cadmium monoantimonide [P6₃mc] | PBE | N(E) within ~0.2 eV of EF 0.519 states/eV per atom | average band velocity magnitude at EF 7.075 10⁵ m/s | E − E(Pbca) 199.2 meV atom⁻¹
SnSi₃C₂Ge₂ [P3m1] | TPSS | N(E) within ~0.2 eV of EF 0.203 states/eV per atom
InTl [R3̄m] | PBE | N(E) within ~0.2 eV of EF 0.508 states/eV per atom | average band velocity magnitude at EF 11.24 10⁵ m/s
Ti2TaPd3Si3 [Amm2], +3% shear strain between [010] and [100] | PBEsol | N(E) within ~0.2 eV of EF 0.482 states/eV per atom | strain-induced change in total energy 5.188 meV atom⁻¹ | stress in shear 3.774 GPa
B20 manganese silicide, -1.5% equibiaxial strain in (001) | LDA | N(E) within ~0.2 eV of EF 0.946 states/eV per atom | spin polarization ratio near the Fermi energy -8.27 % | largest local magnetic moment (spin contribution) 0.628 μ_B; vs measured: unstrained MnSi (cubic B20, P213): ordered moment = 0.4 μB (for Mn, 0 K)
Ta₂GeSi₃ [Amm2], lattice parameters set to W₂GeSi₃ values | BLYP | N(E) within ~0.2 eV of EF 0.295 states/eV per atom
MoReS4 [P-6m2] | LDA (VWN) | N(E) within ~0.2 eV of EF 0.608 states/eV per atom
HfRh3 [Pm-3m], -1.2% biaxial strain in the (001) plane | PBEsol | N(E) within ~0.2 eV of EF 0.887 states/eV per atom | average band velocity magnitude at EF 4.328 10⁵ m/s | strain-induced change in total energy 4.968 meV atom⁻¹ | mean biaxial stress (tension positive) -4.592 GPa
NaAsTe₂ [P4/mbm], at p = 4.5 GPa | LDA | N(E) within ~0.2 eV of EF 0.525 states/eV per atom
NiPtSi₂ [Pmc2₁], -1% equibiaxial strain in (010) | PBEsol | N(E) within ~0.2 eV of EF 0.249 states/eV per atom
GaZnAu [F4̄3m] | LDA | N(E) within ~0.2 eV of EF 0.324 states/eV per atom | average band velocity magnitude at EF 12.36 10⁵ m/s | G_Hill 10.82 GPa | E_Hill 31.43 GPa | c11 117.6 GPa | c12 106.0 GPa
Ni₂PtZrSi₄ [Pm] | PBEsol | N(E) within ~0.2 eV of EF 0.382 states/eV per atom
TaNbRu6 [P4/mmm] | PBEsol | N(E) within ~0.2 eV of EF 1.095 states/eV per atom
CoMo [P4/mmm] | PBE | N(E) within ~0.2 eV of EF 0.883 states/eV per atom | spin polarization ratio near the Fermi energy -33.41 % | largest local magnetic moment (spin contribution) 1.850 μ_B
MoW [R3̄m] | LDA | N(E) within ~0.2 eV of EF 0.783 states/eV per atom | average band velocity magnitude at EF 6.908 10⁵ m/s | E − E(Cmm2) 407.0 meV atom⁻¹
W7Mo [C2/m], +2.4% biaxial strain in the (001) plane, other dimensions held | SCAN | N(E) within ~0.2 eV of EF 0.457 states/eV per atom
CrWGe₂Si₂ [Amm2], +1% equibiaxial strain in (100) | LDA (remark: doubtful) | N(E) within ~0.2 eV of EF 0.177 states/eV per atom
Hf2S [P63/mmc], -0.5% biaxial strain in the (11-20) plane | AM05 | N(E) within ~0.2 eV of EF 0.432 states/eV per atom
CdHgSeTe [P4/mmm] | r2SCAN | N(E) within ~0.2 eV of EF 0.319 states/eV per atom
TaWSe₃Te [P3m1] | LDA | N(E) within ~0.2 eV of EF 0.649 states/eV per atom
Ag₂LiH₆ [P321], +3% equibiaxial strain in (101̄0) | LDA | N(E) within ~0.2 eV of EF 0.111 states/eV per atom | strain-induced change in total energy 4.296 meV atom⁻¹ | mean biaxial stress (tension positive) 2.648 GPa
InBAs2 [P3m1] | PBEsol | N(E) within ~0.2 eV of EF 0.169 states/eV per atom | average band velocity magnitude at EF 3.996 10⁵ m/s
TiWNbC2 [R3m] | LDA | N(E) within ~0.2 eV of EF 0.388 states/eV per atom
InAg [P3̄m1], +1% equibiaxial strain in (0001) | PBE (remark: doubtful: the k-mesh, or the interpolation on it, may be too coarse) | N(E) within ~0.2 eV of EF 0.399 states/eV per atom | average band velocity magnitude at EF 8.823 10⁵ m/s